Computed values

r²SCAN with spin–orbit coupling predicts that rhombohedral ordered Cd0.8Zn0.2Te [R3m] (remark: The undoped crystal's own electrons and holes change the coefficient by 10 μV/K or more up to 10¹⁸ per cm³ at 900 K, and the second set's often at heavier doping and lower temperature too. Those values hang on the gap, and on giving electrons and holes the same relaxation time. r2SCAN usually makes a gap too narrow. HSE06 gives these bands a gap of 1.28 eV) has an intrinsic electrical conductivity in the a direction divided by the relaxation time at 600 K of 0.00038 ×10¹⁸ per Ω m s and an intrinsic electrical conductivity in the a direction divided by the relaxation time at 900 K of 0.014 ×10¹⁸ per Ω m s.

r²SCAN with spin–orbit coupling gives holes in monoclinic Li4Sr3Si2N6 [C2/m] a peak relaxation-time-normalized power factor at room temperature of 12 ×10¹⁰ W/(m K² s), a peak relaxation-time-normalized power factor at 600 K of 25 ×10¹⁰ W/(m K² s) and a peak relaxation-time-normalized power factor at 900 K of 35 ×10¹⁰ W/(m K² s).

r²SCAN+U gives monoclinic MgMnGe2O6 [C2/c] (300 K) an ω at 50% κph accumulation (100 nm grains) of 87 cm⁻¹ and an ω at 90% κph accumulation (100 nm grains) of 246 cm⁻¹.

r²SCAN with spin–orbit coupling predicts that holes in β-calcium nitride (remark: The undoped crystal's own electrons and holes change the coefficient by 10 μV/K or more up to 10¹⁸ per cm³ at 900 K, and the second set's often at heavier doping and lower temperature too. Those values hang on the gap, and on giving electrons and holes the same relaxation time. r2SCAN usually makes a gap too narrow. HSE06 gives these bands a gap of 1.72 eV) has a Seebeck coefficient at 600 K and a carrier concentration of 1e+18 cm⁻³ of 817 μV/K, a Seebeck coefficient at 600 K and a carrier concentration of 1e+19 cm⁻³ of 619 μV/K, a Seebeck coefficient at 600 K and a carrier concentration of 1e+20 cm⁻³ of 420 μV/K and a Seebeck coefficient at 600 K and a carrier concentration of 1e+21 cm⁻³ of 224 μV/K.

HSE06 with spin–orbit coupling gives holes in rhombohedral KLaO2 [R-3m] a Seebeck coefficient at 600 K and a carrier concentration of 1e+18 cm⁻³ of 817 μV/K, a Seebeck coefficient at 600 K and a carrier concentration of 1e+19 cm⁻³ of 618 μV/K, a Seebeck coefficient at 600 K and a carrier concentration of 1e+20 cm⁻³ of 421 μV/K and a Seebeck coefficient at 600 K and a carrier concentration of 1e+21 cm⁻³ of 231 μV/K.

r²SCAN+U+rVV10 gives hexagonal CsVBr3 [P63/mmc] an atomic volume of 31 Å^3/atom. Measurements on it find a volume of 31.36 Å³/atom (diffraction).

r2SCAN meta-GGA predicts that ZrRhSi [Pnma] has a maximum phonon energy of 49 meV.

r²SCAN with spin–orbit coupling gives electrons in TiCoP [Pnma] (remark: The undoped crystal's own electrons and holes change the coefficient by 10 μV/K or more up to 10²⁰ per cm³ at 300 K, up to 10²¹ at 600 K and up to 10²¹ at 900 K, and the second set's often at heavier doping and lower temperature too. Those values, of which some even have their sign reversed, hang on the overlap, and on giving electrons and holes the same relaxation time. r2SCAN can close a real gap. HSE06 gives these bands no gap) a Seebeck coefficient at room temperature and a carrier concentration of 1e+18 cm⁻³ of 4 μV/K, a Seebeck coefficient at room temperature and a carrier concentration of 1e+19 cm⁻³ of 3 μV/K, a Seebeck coefficient at room temperature and a carrier concentration of 1e+20 cm⁻³ of -5 μV/K and a Seebeck coefficient at room temperature and a carrier concentration of 1e+21 cm⁻³ of -35 μV/K.

r²SCAN with spin–orbit coupling predicts that electrons in monoclinic RbLu(SO4)2 [P2/c] has a Seebeck coefficient at 600 K and a carrier concentration of 1e+18 cm⁻³ of -510 μV/K, a Seebeck coefficient at 600 K and a carrier concentration of 1e+19 cm⁻³ of -315 μV/K, a Seebeck coefficient at 600 K and a carrier concentration of 1e+20 cm⁻³ of -146 μV/K and a Seebeck coefficient at 600 K and a carrier concentration of 1e+21 cm⁻³ of -73 μV/K.

r²SCAN with spin–orbit coupling predicts that Cd4ZnO5 [I4] (remark: The undoped crystal's own electrons and holes change the coefficient by 10 μV/K or more up to 10¹⁹ per cm³ at 300 K, up to 10²⁰ at 600 K and up to 10²⁰ at 900 K, and the second set's often at heavier doping and lower temperature too. Those values, of which some even have their sign reversed, hang on the gap, and on giving electrons and holes the same relaxation time. r2SCAN usually makes a gap too narrow. HSE06 gives these bands a gap of 1.05 eV) has a 300 K conductivity-to-relaxation-time ratio (undoped) of 0.072 ×10¹⁸ per Ω m s, a 600 K conductivity-to-relaxation-time ratio (undoped) of 1.3 ×10¹⁸ per Ω m s and a 900 K conductivity-to-relaxation-time ratio (undoped) of 3.9 ×10¹⁸ per Ω m s.

HSE06 with spin–orbit coupling predicts that holes in monoclinic palladium nitrate (Pd(NO3)2) [P21/c] has a peak relaxation-time-normalized power factor at room temperature of 14 ×10¹⁰ W/(m K² s), a peak relaxation-time-normalized power factor at 600 K of 22 ×10¹⁰ W/(m K² s) and a peak relaxation-time-normalized power factor at 900 K of 24 ×10¹⁰ W/(m K² s).

r²SCAN+rVV10 predicts that GeSiAsP [P3m1] has a u_rms of Ge along c at 298 K of 0.120 Å, an rms displacement of Ge perpendicular to c at 298 K of 0.088 Å, a u_rms of Si along c at 298 K of 0.118 Å, an rms displacement of Si perpendicular to c at 298 K of 0.084 Å, a u_rms of As along c at 298 K of 0.119 Å and an rms displacement of As perpendicular to c at 298 K of 0.091 Å.